Calculated properties

Formula  Space group  System  Functional  Result  experimental value
chalcopyrite magnesium silicon arsenide  -  temperature: 600, carriers: electrons, doping: 19  r2SCAN's bands with HSE06's correction to the gap (with spin-orbit coupling)  theoretical band-gap energy (incl. SOC) 1.73 eV  MgSiAs2 (I-42d): optical gap = 1.83 eV (at an unstated temperature)
Y2NiAlGe5  Amm2  -  r2SCAN  compression modulus 89 GPa  -
Ba4Ta2O9  P321  temperature: 300  r2SCAN  c-axis κ_lat at 300 K from first-principles Boltzmann transport (r²SCAN) 1.54 W/m·K; r2SCAN gain in phonon thermal conductivity at 300 K with all elements monoisotopic 0.71 %  -
SrSnGeO5  C2/c  (100) surface  r2SCAN  IP 6.5 eV  -